crystal	space group	case	theory	remark	result	measured
BaPbHf2O6	Amm2	-	r²SCAN	-	average volume per atom 14 A^3/atom	-
Sc4Te2Se	R-3m	(0001) biaxial strain, ε = -2%	LDA	-	theoretical energy band gap 0.0 eV	-
WCrN2	P3m1	P3m1-ordered, unlike-pair fraction 6%	r²SCAN	-	DOS within ~0.4 eV of EF 0.535 states/eV per atom	-
InGaAsSb	P3m1	-	optB88-vdW	-	average volume per atom 30 A^3/atom	-
lutetium monoselenide (LuSe)	P63/mmc	-	GGA-PBEsol	doubtful	E − E_rocksalt 30.31 meV per atom	-
NiFe3	Pm-3m	keeping the Fe3Pd lattice	r²SCAN	-	DOS within ~0.2 eV of EF 1.059 states/eV per atom; ⟨vF⟩ 2.770 10⁵ m/s; spin polarization P close to the Fermi level -77.51 %; largest local spin magnetic moment μ_spin 3.016 Bohr magnetons	-
lambda-tantalum pentoxide	Pbam	pressure: 10 GPa	MACE-MPA-0 (machine-learned potential)	-	enthalpy relative to the I4/mmm phase -469.9 meV per atom	-
AlGa2P2As	P3m1	-	r²SCAN	-	transverse sound velocity vt of the polycrystalline aggregate 3.635 km/s; Debye temperature from elastic wave velocities 434.0 K	-
TlCl	Pm-3m	-	GGA-PBE	-	average volume per atom 29 A^3/atom	volume = 29.68 Å³/atom (diffraction)
strontium titanate (SrTiO3)	R3m	(11-20) biaxial strain, ε = +2.25%	GW (G₀W₀@PBE)	doubtful: the cells may differ in a second way, such as a distortion that only some of them made, so their differences needn't come from the stated change	theoretical energy band gap 3.9 eV	SrTiO3 (perovskite): band gap = 3.2 eV (n-type anode, band-gap light photon energy)
MoWO6	Imma	under uniaxial strain of +2.4% in the [001] direction	LDA	-	strain energy per atom 3.552 meV per atom; uniaxial stress (tension positive) 3.676 GPa	-
PbVS2	P63/mmc	keeping the TaPbS2 lattice	AM05	doubtful	DOS within ~0.2 eV of EF 0.455 states/eV per atom	-
TiSiC2	R3m	-	GGA-PBE	-	average electron effective mass 0.79 m₀	-
B20 RuGe	P213	(001) biaxial strain, ε = -0.75%	GGA-PBEsol	-	average volume per atom 14 A^3/atom	-
silica (SiO2)	Cc	under uniaxial strain of +2% in the [010] direction	GGA-PBE	-	average electron effective mass 0.56 m₀	SiO2 (amorphous): electron mass = 0.5 m_e (film, tunnelling effective mass, thermally grown thin oxide, Fowler-Nordheim tunnelling)
Sr2MgWO6	I4/m	-3% biaxial strain in the (001) plane	r²SCAN	-	strain energy per atom 18.56 meV per atom; average in-plane normal stress (+ tensile, − compressive) -8.316 GPa	-
alumina (Al2O3)	R3m	under uniaxial strain of -0.75% in the [11-20] direction	PET-MAD-S 1.6 (machine-learned potential)	-	strain energy per atom 0.448 meV per atom; uniaxial stress (tension positive) -2.038 GPa	-
zinc blende aluminum antimonide	-	-	PET-MAD-S 1.6+D3(BJ) (machine-learned potential)	-	average volume per atom 29 A^3/atom	volume = 28.86 Å³/atom (diffraction)
SnHfC2	P3m1	-	PET-OMat-S (machine-learned potential)	without LO-TO splitting	highest phonon wavenumber at q = 0 (without LO–TO splitting) 658 cm^-1	-
rutile-type zirconia	-	-	CHGNet 0.3.0 (machine-learned potential)	without LO-TO splitting	highest phonon wavenumber at q = 0 (without LO–TO splitting) 729 cm^-1	ZrO2 (monoclinic, P21/c): highest zone-centre phonon = 753 cm⁻¹ (powder, Raman spectroscopy)
B2 NiMn	Pm-3m	-2% biaxial strain in the (001) plane	MEAM (force field)	-	strain energy per atom -20.34 meV per atom; average in-plane normal stress (+ tensile, − compressive) 11.48 GPa	-
rock-salt TaC	Fm-3m	at 10 GPa	GGA-PBE	-	a-axis length 4.432 angstrom; density ρ 14.73 g/cm³; ⟨dNN⟩ 2.216 angstrom; smallest first-neighbour distance of carbon 2.216 angstrom; maximum first-shell bond length around carbon 2.216 angstrom; volume change -2.870 %	TaC (Fm-3m) at ambient pressure: a = 4.45 Å; TaC (cubic, Fm-3m) at ambient pressure: density = 14.5 g/cm³ (293 K)
AlGaInAs3	Pmn21	-	LDA	-	average volume per atom 24 A^3/atom	-
ScTaC2	P63/mmc	-	GGA-PBEsol	-	average volume per atom 11 A^3/atom	-